DFT results

CaBi4S7 [Cm] by r2SCAN+rVV10 -> magnetization M 0.0 μB/atom
Li₂Cr₂P₃O₁₂ [P1̄, #2] by r2SCAN+DMFT at 600 K with no U on the anions, paramagnetic, from the conductivity under 0.5 eV -> DMFT plasma frequency from the optical conductivity below 0.5 eV 0.28 eV
calcium gold germanide (Ca₄Au₅Ge₃) [Cm, #8] by r2SCAN -> avg. imaginary dielectric constant from band-to-band transitions (800–2500 nm) 30.0, ⟨σ_abs⟩/V over the 700–1350 nm band for a small sphere in H₂O 4.7 μm² per μm³, ⟨σ_abs⟩/V over the 400–700 nm band for a small sphere in H₂O 17.7 μm² per μm³
Zr₈C₃O₂ [R3̄m, #166], spin-orbit: if heavy by r2SCAN -> electrical resistivity due to phonon scattering at 300 K in the direction of highest conductivity (r²SCAN plus any spin-orbit coupling correction) 25.68 micro-ohm cm, ratio of worst-direction to best-direction resistivity in r2SCAN, after any SOC correction 1.43, r2SCAN Ziman electron-phonon resistivity at 77 K, SOC-corrected where applicable 3.08 micro-ohm cm, phonon-limited TCR at 300 K 0.411 % per K, electron Drude lifetime τ_D at T = 300 K from r2SCAN, with spin–orbit correction if any 12.8 fs, r2SCAN plasma energy including any spin-orbit correction 3.65 eV
Ni₃Pd₄ intermetallic [R3̄m, #166] by r2SCAN -> rigidity modulus 76 GPa, E 200 GPa
chalcopyrite cadmium silicon arsenide by DD-RSH-CAM with spin-orbit coupling -> calculated E_g^dir − E_g (DD-RSH-CAM) 0.00 eV
Sc2S3 [R-3] by DD-RSH-CAM -> calculated energy band gap 3.4 eV [lab value: Sc2S3 (Fddd): band gap = 2.53 eV (powder, diffuse reflection spectroscopy)]
smithsonite (zinc carbonate) [R3̄c, #167] by r2SCAN+rVV10 -> ρ 4.51 g/cc, energy relative to the most stable decomposition products -127 meV atom⁻¹, cohesive energy 5.21 eV per atom [lab value: density = 4.4 g/cm³ (298 K)]
beryllium gallium aluminum telluride (BeGaAlTe₄) [I4̄, #82] by HSE06 -> calculated minimum vertical gap between the valence and conduction bands 2.43 eV, calculated band-gap energy (incl. SOC) 1.45 eV, ρ 5.06 g/cc, energy relative to the most stable decomposition products 5 meV atom⁻¹
holmium cadmium hydride (Ho₂CdH₂) [I4/mmm, #139] by r2SCAN (remark: 4f moments left out) -> magnetization M 0.0 μB/atom
yttrium zirconium nitride (YZr₂N₃) [I4/mmm, #139] by r2SCAN -> bulk modulus 226 GPa
ordered Mg₀.₇₅Hg₀.₂₅Te [P4̄3m, #215] by r2SCAN, of the electrons alone, at long wavelengths -> linear birefringence 0.000, n 2.508
Tl5PbBi2 [Pbam] by r2SCAN+rVV10 -> ρ 11.25 g/cc, energy relative to the most stable decomposition products 6 meV atom⁻¹, cohesive energy 2.50 eV per atom, DOS at E_F 0.33 per eV per atom
magnesium cadmium sulfide (Mg₂CdS₃) [Cc, #9] by r2SCAN+rVV10 -> heat of formation -1.4 eV per atom
sodium triniobate [P2₁/c, #14] by HSE06 -> magnetization M 0.0 μB/atom
chalcopyrite AgAlSe2 [I-42d], (101) surface by r2SCAN -> surface formation energy 0.4 J/m²